First-principles data

PtPd₂Al intermetallic (I4/mcm), (101) facet, 8.9 Å film
functional: HSE
theoretical E_g: 0.0 eV

copper cadmium aluminum sulfide CuCdAlS₃ (Cm), (010) facet, 5.7 Å film
functional: vdW-DF2
theoretical E_g: 1.4 eV

barium magnesium lead germanide Ba₄Mg₄Pb₃Ge (I4mm)
functional: HSE
theoretical E_g: 0.0 eV

lanthanum iridium arsenide LaIrAs₂, (11-20) slab, about 10 Å thick (on the ordered crystal's own axes)
functional: HSE
theoretical E_g: 0.0 eV

HfZr3N2 (Amm2), (010) surface, 3.8 Å film
functional: HSEsol
theoretical E_g: 0.0 eV

ordered Mg₂Hf₀.₇₅Zr₀.₂₅Pb (I4/mmm)
functional: HSE
theoretical E_g: 0.0 eV

hafnium titanium carbide Hf₂TiC₂ (C2/m)
functional: r2SCAN+SOC
theoretical E_g: 0.0 eV

FeSbSe (P2₁/c)
functional: HISS
theoretical E_g: 1.2 eV

rubidium zirconium bromide Rb₂ZrBr₆, (111) slab, about 12 Å thick (on the ordered crystal's own axes), with Tl for the outermost Rb
functional: HSE
theoretical E_g: 3.9 eV

ytterbium gold antimonide YbAuSb (P6₃mc), (10-10) facet, 4.0 Å film
functional: HSE
remark: doubtful
theoretical E_g: 0.2 eV

bismuth scandium telluride BiScTe₃ (R3m), two-dimensional crystal, 1 layer
functional: DFT-LDA
theoretical E_g: 0.6 eV

ordered Na₀.₅Li₁.₅CO₃ (P-3m1)
functional: mBJ
theoretical E_g: 7.1 eV

magnesium rhodium telluride Mg₅Rh₆Te (Cmmm), (010) facet, 19.7 Å film
functional: r²SCAN
theoretical E_g: 0.0 eV

titanium indium gallium selenide Ti₆InGaSe (F-43m)
functional: r²SCAN
theoretical E_g: 0.2 eV

Y3RhPd2Sn3 (P-62m), (10-10) surface, 19.5 Å film
functional: GGA-PBEsol
theoretical E_g: 0.0 eV

Ni₄Au₃ intermetallic (I4/mmm), (100) facet, 5.5 Å film
functional: HSE
theoretical E_g: 0.0 eV

Hf3GaN (Cmcm), (110) surface, 9.5 Å film
functional: HISS
theoretical E_g: 0.0 eV

ZrAg4 (Immm), (001) surface, 21.8 Å film
functional: HSE
theoretical E_g: 0.0 eV

strontium phosphide SrP₂ (P2₁/c), (001) facet, 8.9 Å film
functional: sX-LDA
remark: doubtful: the cells may differ in a second way, such as a distortion that only some of them made, so their differences needn't come from the stated change
theoretical E_g: 0.6 eV
expt.: bulk SrP2 (P21/c): band gap = 1.3 eV (UV-vis spectroscopy)

CoPdNi intermetallic (C2/m), (100) facet, 5.3 Å film
functional: LDA+SOC
theoretical E_g: 0.0 eV

Ir₃Rh intermetallic (Pm-3m), (111) facet, 13.2 Å film
functional: r2SCAN+SOC
theoretical E_g: 0.0 eV

Ti₃Ir₂Zn₃ intermetallic (P-62m), (10-10) facet, 12.0 Å film
functional: rev-vdW-DF2
theoretical E_g: 0.0 eV

Pb2CdO2I2 (C2/m)
functional: HSE
theoretical E_g: 3.0 eV

CrFe₂Rh₃ intermetallic (Cmmm), (010) facet, 16.8 Å film
functional: GGA-PBEsol
remark: doubtful
theoretical E_g: 0.0 eV

sodium lithium copper fluoride NaLiCuF₆ (P312), (11-20) facet, 5.0 Å film
functional: HSE
theoretical E_g: 4.0 eV

pyrite-type GeN₂, (110) facet, 8.3 Å film
functional: TPSS
theoretical E_g: 0.0 eV

ZrGe (Pnma), (001) surface, 13.4 Å film
functional: DFT-LDA
theoretical E_g: 0.0 eV
expt.: bulk ZrGe (Pnma): band gap = 0 eV (metallic, no gap)

zirconium zinc nitride Zr₂ZnN (R-3m), (11-20) facet, 6.5 Å film
functional: HSE
theoretical E_g: 0.0 eV

titanium ruthenium silicide Ti₂RuSi₂, (100) slab, about 9 Å thick (on the ordered crystal's own axes), with V for the outermost Ti
functional: MS1
theoretical E_g: 0.0 eV

cadmium zinc oxide CdZn₂O₃ (I-4m2)
functional: GGA-PBEsol
remark: doubtful: the gap is so narrow that the bands may be crossed or inverted
theoretical E_g: 0.1 eV

Fe₃In intermetallic (P6₃/mmc)
functional: SOGGA
theoretical E_g: 0.0 eV

Y₂ScAu₂ intermetallic (P4/mbm), (101) facet, 11.8 Å film
functional: HSE
theoretical E_g: 0.0 eV